DFT results

At the DFT-HSE06 level, double perovskite lanthanum magnesium titanate shows a volume of 12.1 Å³ per atom. When it is measured, the volume is 12.10 Å³/atom (diffraction).
According to DFT (LDA), Pd2ZrGa (Fm-3m) has a volume of 15.7 Å³ per atom.
According to vdW-DF-cx, cubic rubidium tetrahydroborate (F-43m) has a volume of 13.8 Å³ per atom.
According to LAK, CrB-type nickel monoboride has a volume of 8.2 Å³ per atom. When it is measured, the volume is 8.02 Å³/atom (diffraction).
At the DFT (LDA) level, Cr23C6 (Fm-3m) shows a volume of 9.6 Å³ per atom. Experiment gives it a volume of 10.41 Å³/atom (diffraction).
At the DFT (LDA) level, RuIn3 (P42/mnm) shows a volume of 21.4 Å³ per atom.
According to PET-OMATPES (a learned potential that was trained on r²SCAN), at its own relaxed structure and not DFT's, YCl3 (C2/m) has a volume of 32.7 Å³ per atom. Measurements on it find a volume of 31.05 Å³/atom (diffraction).
According to PBE+D3, X2 phase YSO has a volume of 13.4 Å³ per atom. As measured, it has a volume of 13.32 Å³/atom (diffraction).
According to PBE0, Nb3Ir (Pm-3n) has a volume of 16.9 Å³ per atom. When Nb3Ir (Pm-3n) is measured, the volume is 16.92 Å³/atom (diffraction).
According to vdW-DF2, B2 YIr (Pm-3m) has a volume of 21.8 Å³ per atom. In experiments on YIr (Pm-3m), the volume is 19.65 Å³/atom (diffraction).
At the MS2 level, SrAl2O4 (P21) shows a volume of 13.7 Å³ per atom. In experiments on it, the volume is 13.71 Å³/atom (diffraction).
At the optB86b-vdW level, copper(I) hydride (P63mc) shows a volume of 8.0 Å³ per atom. Measurements on it find a volume of 8.36 Å³/atom (diffraction).
At the RPBE level, Ni3Si (Pm-3m) shows a volume of 11.0 Å³ per atom.
According to PBE0, B2 LaMg (Pm-3m) has a volume of 31.5 Å³ per atom. Experimentally, it has a volume of 31.29 Å³/atom (diffraction).
According to AM05, orthorhombic perovskite strontium hafnate (Pnma) has a volume of 13.6 Å³ per atom.
According to DFT-PBEsol, ZnB12O14(OH)10 (P21/c) has a volume of 8.9 Å³ per atom. Experimentally, ZnB12O14(OH)10 (P21/c) has a volume of 8.94 Å³/atom (296 K, diffraction).
According to BEEF-vdW, PbFCl-type strontium chlorofluoride has a volume of 21.0 Å³ per atom. Measurements on SrClF (P4/nmm) find a volume of 19.74 Å³/atom (diffraction).
According to HSE06+D3, YB4 (P4/mbm) has a volume of 9.8 Å³ per atom. Measurements on YB4 (P4/mbm) find a volume of 10.16 Å³/atom (diffraction).
According to DFT-PBE, rock-salt BaSe (Fm-3m) has a volume of 36.9 Å³ per atom. As measured, BaSe (Fm-3m) has a volume of 35.94 Å³/atom (diffraction).
At the LAK level, C49 zirconium disilicide shows a volume of 17.1 Å³ per atom. Measurements on ZrSi2 (Cmcm) find a volume of 16.79 Å³/atom (diffraction).
At the DFT-r2SCAN level, orthorhombic Ag2SO4 (Fddd) shows a volume of 13.7 Å³ per atom. In experiments on Ag2SO4 (Fddd), the volume is 13.40 Å³/atom (diffraction).
According to r²SCAN+D4, jadarite (NaLiHSiB3O8) has a volume of 9.7 Å³ per atom. Experiment gives it a volume of 9.90 Å³/atom (298 K, diffraction).
At the revPBE level, dimorphite (tetraarsenic trisulfide) (remark: it relaxed far from the starting structure) shows a volume of 64.3 Å³ per atom. In the lab, it shows a volume of 26.28 Å³/atom (diffraction).
At the B3LYP level, Cu3Au-type HfRh3 shows a volume of 15.5 Å³ per atom. Experimentally, HfRh3 (Pm-3m) has a volume of 14.96 Å³/atom (diffraction).
According to optB86b-vdW, platinum diselenide (P-3m1) has a volume of 20.6 Å³ per atom. Experiment gives PtSe2 (P-3m1) a volume of 20.18 Å³/atom (diffraction).
According to PBE+D3, barium tetratitanate (Pmmn) has a volume of 12.5 Å³ per atom.
According to LAK, cubic cerium dioxide has a volume of 13.8 Å³ per atom. As measured, it has a volume of 13.18 Å³/atom (298 K, diffraction).
At the r²SCAN+D4 level, alpha-SnSe (Pnma) shows a volume of 28.0 Å³ per atom. Measurements on SnSe (Fm-3m) find a volume of 27.27 Å³/atom (diffraction).
At the DFT-PBEsol level, Mg10Si3O14(OH)4 (Pnn2) shows a volume of 8.9 Å³ per atom. Measurements on it find a volume of 8.94 Å³/atom (diffraction).
According to rVV10, cobalt diphosphide (P21/c) has a volume of 13.6 Å³ per atom.
According to DFT (LDA), gallium(III) chloride (C2/m) has a volume of 26.3 Å³ per atom. In experiments on it, the volume is 29.31 Å³/atom (diffraction).
According to r²SCAN+D3, monazite-type strontium chromate has a volume of 14.1 Å³ per atom. As measured, it has a volume of 14.26 Å³/atom (diffraction).